Calculated properties

Mg2CdZnS4 (space group I-42m, tetragonal) by HSE06 hybrid DFT → theoretical smallest direct gap 3.47 eV
YInO3 (space group Ibca, orthorhombic) by HSE06 hybrid DFT → theoretical band gap E_g 3.6 eV [measured: YInO3 (P63cm): band gap 3.8 eV (powder, diffuse reflectance edge)]
Ba8Mn8O21 (space group Pm, monoclinic) by r2SCAN+U → largest site-resolved magnetic moment 3.19 Bohr magnetons, net magnetization 0.00 T, FM stabilisation energy against the most favourable competing order -71 meV per magnetic atom
rock-salt ZrC (space group Fm-3m), (100) surface by the study of adsorption in HSE06+D4 (starting from r2SCAN's structures) → HSE06-D4 E_ad of H -0.80 eV, ΔE_ads(OH) at the HSE06-D4 level 0.213 eV, HSE06+D4 adsorption energy difference ΔE_H* − ΔE_OH* -1.01 eV